Simulation summary

Ta4AlC3 (P63/mmc) was studied in r2SCAN+rVV10, where its cell volume per atom equals 12.6 Å³/atom. In the lab, it shows a volume of 12.64 Å³/atom (293 K, diffraction). CdI2-type FeI$_2$ was studied in HSE06+D3 (remark: D3 may have made this false), where its calculated direct gap E$_g$^dir equals 2.29 eV. B20 OsSi was studied in OFR2, where its heat of formation equals -0.31 eV atom⁻¹. In experiments on OsSi (P213), the formation enthalpy is -65.2 kJ/mol (298 K). zircon-type LuVO$_4$ (I4$_1$/amd) was studied in HSEsol, where its unit cell dimension a equals 6.974 Å and its lattice parameter c equals 6.157 Å. In experiments on it, a = 7.027, c = 6.231 Å (295 K, powder XRD). Ba2TiGe2O8 (Cmm2) was studied in HSEsol, where its calculated bandgap equals 5.61 eV. Within DFT (PBEsol), FeGe$_2$ (I4/mcm) is found to have a unit cell dimension a of 5.816 Å and a lattice parameter c of 4.873 Å. In experiments on it, a = 5.899, c = 4.991 Å (Fe2B type). V2GeC (P63/mmc) was studied in HSEsol, where its cell volume per atom equals 11.2 Å³/atom. paratellurite (TeO$_2$) was studied in MS2, where its cell volume per atom equals 14.9 Å³/atom. In experiments on it, the volume is 14.70 Å³/atom (diffraction). Within PET-OMATPES (a learned potential that was trained on r2SCAN), at its own relaxed structure and not DFT's, K2B4O7 (P-1) is found to have a heat of formation of -2.57 eV atom⁻¹. Experimentally, K2B4O7 (phase not stated) has a formation enthalpy of -796.9 kcal/mol (polycrystal, 298 K, solution calorimetry). Within r2SCAN+D3, zabuyelite (Li2CO3) (C2/c) is found to have a total (electronic + ionic) dielectric constant of 5.3. Measurements on it find a static permittivity of 4.9 (291 K, at 0.2 MHz). Nd2Te3 (Pnma) was studied in optB86b-vdW, where its heat of formation equals -1.50 eV atom⁻¹. As measured, Nd2Te3 (phase not stated) has a formation enthalpy of -190 kcal/mol (298 K). CsCl-type PdAl was studied in vdW-DF2, where its cell volume per atom equals 15.5 Å³/atom. Yb (Fm$\bar{3}$m) was studied in DFT (PBE), where its unit cell dimension a equals 5.224 Å. In the lab, Yb (Fm-3m) shows a = 5.46 Å (fcc, 298 K). Cu$_2$SnS$_3$ (Cc) was studied in optB86b-vdW, where its heat of formation equals -0.36 eV atom⁻¹. Experiment gives it a formation enthalpy of -263.8 kJ/mol (powder, measured enthalpy of 2CuS + SnS reaction). β-UO$_3$ was studied in r2SCANh, where its heat of formation equals -3.25 eV atom⁻¹. When it is measured, the formation enthalpy is -1220 kJ/mol, or -3.161 eV/atom (β). C15 ScIr2 (Fd-3m) was studied in vdW-DF2, where its unit cell dimension a equals 7.578 Å. Experimentally, it has a = 7.346 Å (C15 Cu2Mg type). Ba2YCu4O8 (Cmmm) was studied in DFT-LDA, where its K$_0$ equals 138 GPa. Experimentally, it has a bulk modulus of 112 GPa (powder, fitted with B' = 8, high-pressure X-ray diffraction). Bi2Fe4O9 (Pbam) was studied in HSE06, corrected for spin-orbit coupling, where its heat of formation equals -1.50 eV atom⁻¹. Within r2SCAN+D4, K$_3$B$_6$O$_{10}$Br (R3m) is found to have a unit cell dimension a of 10.095 Å and a lattice parameter c of 8.802 Å. When it is measured, a = 10.115, c = 8.859 Å (293 K, diffraction). inverse spinel Fe$_2$TiO$_4$ (Imma) was studied in LAK, where its μ$_{spin}$(Fe) equals 3.60 μ_B. Experimentally, Fe2TiO4 (phase not stated) has an ordered moment of 4.2 μB (for Fe, 4.2 K). Within r2SCAN0, pyrite-type RuSe$_2$ is found to have a unit cell dimension a of 5.929 Å. Experiment gives it a = 5.921 Å (pyrite). rock-salt RbF (Fm-3m) was studied in HSE06 hybrid DFT, where its highest zone-centre mode frequency (LO/TO splitting included) equals 263 cm-1 and its zone-center LO phonon frequency equals 263 cm-1. When it is measured, the zone-centre LO phonon is 289 cm⁻¹ (rock salt). Li$_2$EuGeS$_4$ (I$\bar{4}$2m) was studied in r2SCAN meta-GGA, where its calculated bandgap equals 0.11 eV. As measured, Li2EuGeS4 (I-42m) has a band gap of 2.54 eV. AlOCl (Pmmn) was studied in revTPSS (remark: it relaxed far from the starting structure), where its heat of formation equals -2.42 eV atom⁻¹. Experiment gives it a formation enthalpy of -794.8 kJ/mol (powder, 298 K, solution calorimetry). cotunnite-type PbBr$_2$ (Pnma) was studied in r2SCAN meta-GGA, where its heat of formation equals -1.06 eV atom⁻¹. In the lab, it shows a formation enthalpy of -278.7 kJ/mol, or -0.9628 eV/atom (standard enthalpy quoted from a thermochemical table). Within vdW-DF-cx, LiH (Fm-3m) is found to have a longitudinal sound speed of 10.6 km/s, a transverse elastic wave velocity of 7.24 km/s and a Debye temperature of 1159 K. As measured, LiH (Fm-3m) has a longitudinal speed of sound of 10.05 km/s (polycrystal, 298 K, 7Li isotope, ultrasound), a transverse speed of sound of 6.7 km/s (polycrystal, 298 K, 7Li isotope, shock waves) and a Debye temperature of 936 K (0 to 298 K, calorimetric, average over temperature range). Within DFT (PBEsol), Er$_3$Al$_5$O$_{12}$ (Ia$\bar{3}$d) is found to have a longitudinal sound speed of 7.16 km/s, a transverse elastic wave velocity of 4.10 km/s and a Debye temperature of 618 K. In the lab, Er3Al5O12 (Ia-3d) shows a Debye temperature of 630 K. 211 MAX phase Nb$_2$AlC was studied in optB86b-vdW, where its K$_0$ equals 181 GPa. Measurements on it find a bulk modulus of 208 GPa (anvil cell compression). NaCl-type RbH was studied in r2SCAN+D4, where its cell volume per atom equals 26.4 Å³/atom. When it is measured, the volume is 27.50 Å³/atom (diffraction). NaFeO$_2$ (Pna2$_1$) was studied in optB86b-vdW (remark: in its own antiferromagnetic order), where its magnetic moment equals 0.00 μ_B/atom. Experimentally, NaFeO2 (R-3m) has a saturation moment per atom of 1.25 μB (in a saturating field, pulsed-field magnetization to 25 T). Tl$_2$Te$_3$ (Cc) was studied in PBE0, where its heat of formation equals -0.21 eV atom⁻¹. Experimentally, Tl2Te3 (C2/c) has a formation enthalpy of -90.2 kJ/mol (at 298 K, by electromotive force measurements). scheelite LiYF$_4$ was studied in r2SCAN0, where its Debye temperature equals 436 K.